DFT results

Y7Pt2Se2 (Imm2), (010) surface, 22.6 Å film by r2SCAN meta-GGA -> theoretical electronic band gap 0.00 eV
Fe3As (#194) by mBEEF -> theoretical electronic band gap 0.00 eV
VS2H (#160) by HSE12 -> theoretical electronic band gap 1.72 eV
Fe2Co3Pt5 (P4/mmm), (110) surface, 3.8 Å film by HSE06 hybrid DFT -> theoretical electronic band gap 0.00 eV
Hf2Mo3Si4 (#14) by HSE06 hybrid DFT -> theoretical electronic band gap 0.00 eV
ScRhAs (#189) by r2SCAN meta-GGA -> theoretical electronic band gap 0.00 eV
AgSi2As3 (Cc) by GGA-PBEsol -> theoretical electronic band gap 0.00 eV
ordered Mg0.2Hg0.8Se0.1S0.7Te0.2 (#5) by HSE06 hybrid DFT -> theoretical electronic band gap 0.34 eV
MnFe5 (#1) by HSE06 hybrid DFT -> theoretical electronic band gap 0.00 eV
Rb2CdF2Cl2, (100) film, about 9 Å thick (on the ordered crystal's own axes), with Hg for the outermost Cd by HSE06 hybrid DFT -> theoretical electronic band gap 4.30 eV
YGaGe (P3m1) by r2SCAN meta-GGA -> theoretical electronic band gap 0.00 eV
Mg2YIn3(100) slab (#65), 4.5 Å thick by r2SCAN meta-GGA -> theoretical electronic band gap 0.00 eV
ordered In0.5Ga0.5Se0.5Te0.5 (#156) by HISS -> theoretical electronic band gap 0.94 eV
scrutinyite-type SnO2 by HSE06 hybrid DFT -> theoretical electronic band gap 3.20 eV; vs expt.: SnO2 (Pbcn): band gap 3.74 eV (film, optical transmission)
V4Mo5 (#139) by HSE06 hybrid DFT -> theoretical electronic band gap 0.00 eV
Al6P2As3Sb (#25) by HSE06 hybrid DFT -> theoretical electronic band gap 1.27 eV
ordered In0.75Al0.25P0.5Sb0.25As0.25 (#8) by PBE0@PBE -> theoretical electronic band gap 1.46 eV
Ta2Ni3 (P4/nmm), (110) surface, 4.4 Å film by r2SCAN meta-GGA -> theoretical electronic band gap 0.00 eV
Ti4AuInC2 (P-6m2), (11-20) surface, 7.7 Å film by GGA-PBEsol -> theoretical electronic band gap 0.00 eV
AlSiCN(11-20) slab (#156), 7.7 Å thick by HSEsol -> theoretical electronic band gap 2.85 eV
NiTaO4 (I41md), (110) surface, 4.6 Å film by GGA-PBEsol -> theoretical electronic band gap 0.61 eV
PbZnSeTe (P3m1), sheet, 2 layers by r2SCAN+D3(BJ) -> theoretical electronic band gap 1.01 eV
Ni2CuIn2(10-10) slab (#164), 7.1 Å thick by GGA-PBEsol -> theoretical electronic band gap 0.00 eV
Sc3SbSe2 (C2/c), (010) surface, 11.7 Å film by HSE06 hybrid DFT -> theoretical electronic band gap 0.00 eV
Au2SnBi(100) slab (#59), 4.4 Å thick by r2SCAN meta-GGA -> theoretical electronic band gap 0.00 eV
Ca2BiF(001) slab (#14), 10.3 Å thick by r2SCAN+D3(BJ)-ATM -> theoretical electronic band gap 1.91 eV
PtNi2CuAl4(110) slab (#99), 10.3 Å thick by HSE06 hybrid DFT -> theoretical electronic band gap 0.00 eV
BaAuGa (P213) by HSE06 hybrid DFT -> theoretical electronic band gap 0.00 eV
ZrGe3, thin (001)-oriented layer, ~10 Å thick, outermost Zr replaced by Sc by HISS -> theoretical electronic band gap 0.00 eV
KScSe2(11-20) slab (#166), 5.9 Å thick by HISS -> theoretical electronic band gap 2.61 eV
Ti4NbGe3(101) slab (#140), 4.5 Å thick by HSE06 hybrid DFT -> theoretical electronic band gap 0.00 eV
Y3CoAl3Sn2(10-10) slab (#189), 6.2 Å thick by PBEsol+DMFT -> theoretical electronic band gap 0.00 eV